crystal & symmetry & expt. & method & cell volume per atom [A^3/atom] \\
\hline
InTe & P6$_3$/mmc, No. 194 & InTe (Fm-3m): volume = 29.22 Å³/atom (diffraction) & r2SCAN+rVV10 & 36.1 \\
CaLu$_2$O$_4$ & Pnma, No. 62 & volume = 13.29 Å³/atom (diffraction) & r2SCAN+rVV10 & 13.0 \\